Computed values

formula, symmetry, case, measured, functional, calculated Eg^dir [eV]
Ca2Ta2O7, "C2, No. 5", -, -, r²SCAN+D4, 3.97
β-MgMoO4, -, -, "band gap = 4.97 eV (single crystal, optical absorption edge)", r²SCAN+rVV10, 4.12
layered perovskite La2Ti2O7, "P2_1, No. 4", -, optical gap = 4.0 eV, PBE, 2.97
aragonite CaCO3, -, -, -, HSE06+D3, 6.26
O3-LiCoO2, -, on the r2SCAN+U structure, -, HSE06 with spin-orbit coupling, 4.32
cubic Rb2TeBr6, -, -, -, B3LYP, 3.32
alpha-Cs3Sb2Cl9, "P321, No. 150", on the r2SCAN+rVV10 structure, "Cs3Sb2Cl9 (orthorhombic beta phase, Pnma): optical gap = 2.86 eV (UV-vis absorption)", r²SCAN0, 3.81
KSb5S8, Pc, on the r2SCAN+rVV10 structure, optical gap = 1.82 eV (crystalline), G0W0@r²SCAN, 2.38
high-temperature Ru2Ge3, -, -, "band gap = 0.34 eV (tetragonal (high-temperature), high-temperature phase, from resistivity, resistivity vs temperature)", PBE+D3, 0.34
chalcopyrite AgFeSe2, I-42d, on the r2SCAN structure, -, HSE06, 1.81
B1 RbCl, -, on the r2SCAN+rVV10 structure, band gap = 8.29 eV, r²SCANh, 6.34
alpha-NaVO3, -, -, "band gap = 3.1 eV (powder, 295 K, diffuse reflectance)", BEEF-vdW, 3.23
SrMgSnSe4, Fdd2, on the r2SCAN+rVV10 structure, -, r²SCAN0, 3.80
Cu2O(SO4), C2/m, -, -, HSE06, 3.48
defect chalcopyrite CdIn2Te4, I-4, on the r2SCAN+rVV10 structure, "smallest direct gap = 1.25 eV (293 K, unpolarized, optical absorption)", CAM-B3LYP, 3.94
cubic Cs2SnBr6, -, -, -, HSEsol, 2.52
ceria (CeO2), -, on the r2SCAN structure, "smallest direct gap = 3.27 eV (cubic fluorite, powder, UV-vis absorption)", r²SCAN0, 4.70
half-Heusler HfCoSb, "F-43m, No. 216", -, -, HSE06+D3, 2.66
β-Na2S2, -, -, -, HSE06+D3, 2.47
rock-salt SrSe, "Fm-3m, No. 225", -, "smallest direct gap = 4.47 eV (single crystal, optical spectra)", optB86b-vdW, 2.75
MgTa2O6, "P4_2/mnm, No. 136", -, "optical gap = 4.28 eV (at an unstated temperature, from the absorption edge in transmission, on a single crystal)", PBE, 2.94
Cs2PdSe8, I41/acd, on the r2SCAN+rVV10 structure, -, HISS, 2.41
Pb4V2O4(Se2O5)(SeO3)4, "Fdd2, No. 43", on the r2SCAN structure, -, HISS, 4.12
La2S3, "Pnma, No. 62", -, "La2S3 (γ, Th3P4-defect structure, I-43d): optical gap = 2.8 eV", revTPSS, 0.98